According to HSE, Ag5PS4Cl2 in Amm2 has an E_g^HSE06 of 2.63 eV. Measurements on it find an optical gap of 2.71 eV (at room temperature, by diffuse reflectance).
At the r²SCAN level, Cu3Se2 in P-421m (wavelength: 633, thickness: 200) shows a b* value of -9, a C* of 9, a fraction of incident solar radiation absorbed by a flat surface of 66 %, a T_vis (daylight, 200 nm thick film) of 3 %, an energy width of the hyperbolic regime of 0.00 eV and a 633 nm reflectivity contrast between light polarizations of 5 points.
At the r2SCAN+rVV10 level, SeSiTh in I4/mmm, tetragonal shows an energy width of the hyperbolic regime of 0.87 eV, a C* of 6, a CIELAB L* of 66, an a* of -1, a b* value of -6 and a smallest principal plasma frequency ħω_p of 0.67 eV.
At the GGA-PBE level, TlSbSeS in F-43m shows a net magnetization of 0.00 μB per atom.
At the r²SCAN level, LiTlO in R-3m shows a r2SCAN high-frequency relative permittivity of 6.66.
According to r2SCAN+rVV10, F3MgRb in P6_3/mmc, hexagonal has a calculated E_g of 7.68 eV.
According to r2SCAN+rVV10, Cl6In2LiSc in Fm-3m, cubic has a calculated Kane parameter E_p for the transition across the lowest direct bandgap of 0.00 eV.
At the r2SCAN+D4 level, BrI in Cmcm, orthorhombic shows an average electron effective mass of 1.51 m0.
According to r2SCAN, of the electrons alone, at long wavelengths, HgNiS2 in P21/c has a birefringence δ of 0.363 and a refractive index of 3.760.
At the r²SCAN level, CaScAl4 in R-3m shows a D_calc of 2.74 g/cc, an energy relative to competing phases of 20 meV atom⁻¹, a cohesive energy of 3.84 eV/atom and a density of states at the Fermi level of 0.52 per eV per atom.
At the r²SCAN level, CN2O2Y2 in P-3m1, trigonal shows a D_calc of 4.26 g/cc, an energy relative to competing phases of -66 meV atom⁻¹ and a cohesive energy of 6.84 eV/atom.
At the r2SCAN+rVV10 level, Tb2GeTe in R-3m shows a D_calc of 7.81 g/cc, an energy relative to competing phases of -28 meV atom⁻¹ and a density of states at the Fermi level of 0.11 per eV per atom.
According to PBEsol, quasi-harmonic to first order, GeSbZr in P4/nmm, tetragonal has an average linear thermal expansion coefficient at room temperature (PBEsol) of 10.3 10⁻⁶/K, an average linear thermal expansion coefficient from 300 to 1000 K calculated with PBEsol of 10.7 10⁻⁶/K, a PBEsol Grüneisen parameter γ at room temperature of 1.71 and an isochoric thermal pressure coefficient at room temperature calculated with the PBEsol functional of 3.31 MPa/K.
At the PET-MAD, by classical dynamics at 300 K level, HV2 in P4_2/nnm, tetragonal (temperature: 800) shows a linear thermal expansivity at room temperature by molecular dynamics using a universal machine-learned force field of 2.9 10⁻⁶/K.
At the r²SCAN level, AlTc in P4/mmm, tetragonal shows a largest atom-resolved magnetic moment of 0.65 μ_B, a magnetic polarization J of 0.00 T, an absolute value of the spin polarization at E_F of 0.0 % and an energy of the lowest non-ferromagnetic order relative to the ferromagnetic state of -16.3 meV per magnetic atom.
At the r2SCAN+rVV10 level, AgBaClTe in P4/nmm, tetragonal shows an E_f of -1.71 eV/atom.
According to r²SCAN, B2LaRu3 in P6/mmm, hexagonal has a D_calc of 9.46 g/cc, an energy relative to competing phases of 50 meV atom⁻¹, a cohesive energy of 6.31 eV/atom and a density of states at the Fermi level of 0.62 per eV per atom.
At the HSE level, BaCClNS in P2_1/m, monoclinic shows a net magnetization of 0.00 μB per atom.
At the r2SCAN+rVV10 level, Ba2Mg2SeS3 in C2/m shows a D_calc of 3.84 g/cc and a cohesive energy of 4.51 eV/atom.
According to r²SCAN, GaNb2Zn5 in I4/mmm, tetragonal has a net magnetization of 0.00 μB per atom.
According to r²SCAN, B2Be5Ni in I4/mcm, tetragonal has a calculated E_g of 0.00 eV.
According to r2SCAN+U+V (U and V by linear response), CrCuF6 in R-3, rhombohedral (element: Cu) has an energy gap at the r²SCAN+U+V level of 2.20 eV.
According to vdW-DF-cx, Cl3HOTl4 in R3m, rhombohedral has an E_f of -0.95 eV/atom.
At the r2SCAN+rVV10 level, double perovskite BiBr6Cs2Na shows a hole effective mass in the heaviest direction of 2.35 m0, an energy separation between the highest and second-highest valence bands at the VBM k-point of 0.55 eV, a smallest splitting between the lowest and next conduction bands near the conduction band minimum of 0.91 eV, a minimum splitting between the top two valence bands near the VBM of 0.21 eV, a larger of the average electron and hole effective masses of 2.35 m0 and an average effective mass m* of the heavier charge carrier relative to that of the lighter one of 5.00.